Simulation summary

- orthorhombic CsTl₂MgF₅ (Immm, no. 71): r2SCAN atomic volume 18.9 A^3/atom
- C26H29NO6 (P1): r2SCAN+rVV10 atomic volume 8.4 A^3/atom
- cubic Hf₃NiAl₂N (Fd3̄m, no. 227): r2SCAN atomic volume 14.9 A^3/atom
- monoclinic Sr₂ScReO₆ (P2₁/c, no. 14): r2SCAN atomic volume 12.8 A^3/atom
- CsCl-type CaO: r2SCAN atomic volume 12.2 A^3/atom; vs experimental value: CaO (Fm-3m): volume = 13.91 Å³/atom (diffraction)
- monoclinic VOF (P2₁, no. 4): r2SCAN+U atomic volume 11.0 A^3/atom
- tetragonal Y₂CoPt₃Si₄ (P4̄m2, no. 115): r2SCAN atomic volume 16.6 A^3/atom
- trigonal BaHgSbH (P3m1, no. 156): r2SCAN+rVV10 atomic volume 25.4 A^3/atom
- monoclinic YIn₂GaS₆ (C2/c, no. 15): r2SCAN+rVV10 atomic volume 24.4 A^3/atom
- tetragonal CeGd₄N₅ (I4/m, no. 87): r2SCAN atomic volume 15.5 A^3/atom
- rhombohedral HgIn₂NpBr₆ (R3, no. 146): r2SCAN+rVV10 atomic volume 38.9 A^3/atom
- tetragonal Ti₂Co₃ (I4/mmm, no. 139): r2SCAN atomic volume 12.9 A^3/atom
- TlHgFeF6 (P-31c): r2SCAN+U atomic volume 18.0 A^3/atom
- La8Zn2In (C2/m): r2SCAN atomic volume 31.8 A^3/atom
- tetragonal LaGdIn₆ (P4/mmm, no. 123): r2SCAN atomic volume 26.0 A^3/atom
- Rb2MnZrSe4 (Fddd): r2SCAN+rVV10 atomic volume 33.3 A^3/atom